Simulation summary

We ran DFT (PBEsol) on SrZnSi (P6₃/mmc, no. 194) (remark: doubtful) and found that its resistivity ρ at 300 K is 57.1 micro-ohm cm. When Cu₂ZnSiS₂Se₂ (Fmm2, no. 42) is calculated with HSE06 hybrid DFT (remark: without LO-TO splitting), the highest phonon wavenumber at q = 0 (without LO–TO splitting) is 476 cm^-1. We ran DFT (PBEsol) on Ba3MgN2O (P4/mmm) (remark: without LO-TO splitting) and found that its highest phonon wavenumber at q = 0 (without LO–TO splitting) is 635 cm^-1. We ran DFT-LDA on PbHg₃S₄ (I4̄2m, no. 121) and found that its computed bandgap energy is 0.93 eV. We ran rigid-ion Morse (force field) on BaZnO₂ (barium zincate) (P3₁21, no. 152) (-2.4% [0001] uniaxial strain) and found that its volume is 16.9 Å^3/atom. In experiments on unstrained BaZnO2 (P3121), the volume is 16.84 Å³/atom (diffraction). We ran EAM (force field) on AgAl (P2₁3, no. 198) and found that its lowest zone-center optical phonon frequency (negative if imaginary) is 38.32 cm^-1. When LuZr3Al8 (P3m1) is calculated with HSE06 hybrid DFT, the average DOS within approximately ±0.4 eV of the Fermi level is 0.312 states/eV per atom. When Cd3ZnSeTe3 (R3m) is calculated with Stillinger-Weber (force field), the bulk modulus B_0 is 49 GPa. We ran MACE-MPA-0 (machine-learned potential) on TaPt₂ (Cmcm, no. 63) (+1.5% [100] uniaxial strain) (remark: without LO-TO splitting) and found that its highest phonon wavenumber at q = 0 (without LO–TO splitting) is 164 cm^-1. We ran r2SCAN+D3(BJ) on TaNb₃Se₂ (P4mm, no. 99) ((001) plane strained biaxially by +3%) and found that its average DOS within approximately ±0.2 eV of the Fermi level is 0.529 states/eV per atom, its E_strained − E_unstrained is 35.46 meV per atom and its ⟨σ_∥⟩ (tension positive) is 9.723 GPa. When RbLi₂InBr₅Cl (P1, no. 1) is calculated with HSE06 hybrid DFT, the computed smallest valence-to-conduction band gap at the same k-point is 4.195 eV. When WV3N4 (Pmm2) (on the lattice of WMo3N4) is calculated with r2SCAN meta-GGA, the average DOS within approximately ±0.2 eV of the Fermi level is 0.426 states/eV per atom. When W4Nb3Mo (Cm) (+1.5% biaxial strain in the (001) plane) is calculated with DFT-LDA, the volume is 16.2 Å^3/atom. When In₂GeTe (I4̄2d, no. 122) ((001) plane strained biaxially by -0.8%) is calculated with r2SCAN meta-GGA, the (001) out-of-plane strain is 0.837 %. We ran optB86b-vdW on Na₂MgPbSe₄ (I4̄, no. 82) (pressurized to 1 GPa) (remark: doubtful: it relaxed to a cell whose proportions differ from the given one's by over 8%) and found that its volume is 27.8 Å^3/atom. When Fe₂Zn₂OS₃ (C222, no. 21) is calculated with HISS, the volume is 17.7 Å^3/atom. When 4H-SiC (P63mc) (at 7.5 GPa) is calculated with r2SCAN meta-GGA (remark: without LO-TO splitting), the highest phonon wavenumber at q = 0 (without LO–TO splitting) is 959 cm^-1. Measurements on SiC (3-layer polytype, F-43m) at ambient pressure find a highest zone-centre phonon of 795 cm⁻¹ (Raman). We ran r2SCAN meta-GGA on MgCd2WO6 (R3) (+4.5% shear strain between [0001] and [11-20]) and found that its E_strained − E_unstrained is 5.148 meV per atom and its tangential stress is 3.156 GPa. When K₂NaSc₃Se₆ (Cm, no. 8) is calculated with DFT-LDA (remark: doubtful: it includes the strain energy of another functional's geometry), the mixing energy relative to KScSe₂ and NaScSe₂ in the R3m structure is 9.372 meV per atom. We ran TM on A15 V3Ge (Pm-3n) (-1% uniaxial strain along [001]) and found that its computed bandgap energy is 0.00 eV. Measurements on unstrained V3Ge (Pm-3n) find a band gap of 0 eV (a metal, no gap). We ran r2SCAN meta-GGA on ScAgSSe (Cm, no. 8) ((010) plane strained biaxially by -3%, remaining dimensions unchanged) and found that its computed smallest valence-to-conduction band gap at the same k-point is 1.508 eV. When ZrS (zirconium monosulfide) (P4/nmm, no. 129) ((001) plane strained biaxially by +2%) is calculated with LDA (VWN), the average DOS within approximately ±0.2 eV of the Fermi level is 0.704 states/eV per atom. When Ag₄Zn₂Si₂Se₃S₅ (P1, no. 1) (uniaxial [100] strain of +4.5%, laterally clamped) is calculated with r2SCAN meta-GGA, the lowest zone-center optical phonon frequency (negative if imaginary) is 33.78 cm^-1, the average high-frequency dielectric constant is 6.137 and the isotropically averaged refractive index n(λ → ∞) is 2.477. When Ti₅Pd₃ (P4/mmm, no. 123) is calculated with HSE06 hybrid DFT, the computed bandgap energy is 0.00 eV. When Sn₅Ge₄Si (Imm2, no. 44) is calculated with r2SCAN meta-GGA, the computed bandgap energy is 0.00 eV. We ran rVV10 on 3R-NbS2 (R3m) and found that its average DOS within approximately ±0.4 eV of the Fermi level is 0.738 states/eV per atom and its highest Γ-point phonon frequency of the simulation cell is 370.7 cm^-1. We ran HSE06 hybrid DFT on Pb2FeO2F2 (I4/mmm) and found that its Voigt–Reuss–Hill shear modulus is 33.72 GPa, its E_VRH is 90.85 GPa, its C11 is 151.2 GPa, its C12 is 109.9 GPa, its C13 is 61.07 GPa and its C33 is 138.2 GPa. We ran DFT (PBEsol) on KH₃N₃C₃O₃Cl (R3m, no. 160) (remark: doubtful: it relaxed to a cell whose proportions differ from the given one's by over 8%) and found that its volume is 16.5 Å^3/atom. We ran r2SCAN+D3(BJ) on HfNb2O4 (I41/amd) (remark: doubtful: this method may have relaxed the cell to another structure than the given one) and found that its average DOS within approximately ±0.4 eV of the Fermi level is 0.289 states/eV per atom. When InGaBAs₃ (Cm, no. 8) is calculated with r2SCAN meta-GGA, the formation enthalpy is -0.16 eV per atom. We ran DFT (PBEsol) on Mg3ZnGe8 (R-3m) and found that its average DOS within approximately ±0.4 eV of the Fermi level is 0.258 states/eV per atom, its Voigt–Reuss–Hill shear modulus is 25.36 GPa, its E_VRH is 66.16 GPa, its C11 is 103.0 GPa, its C12 is 36.10 GPa and its C13 is 36.83 GPa. We ran HSE06 hybrid DFT on NaLiNb₂O₄ (P3̄m1, no. 164) (1/1 superlattice) and found that its computed bandgap energy is 2.40 eV.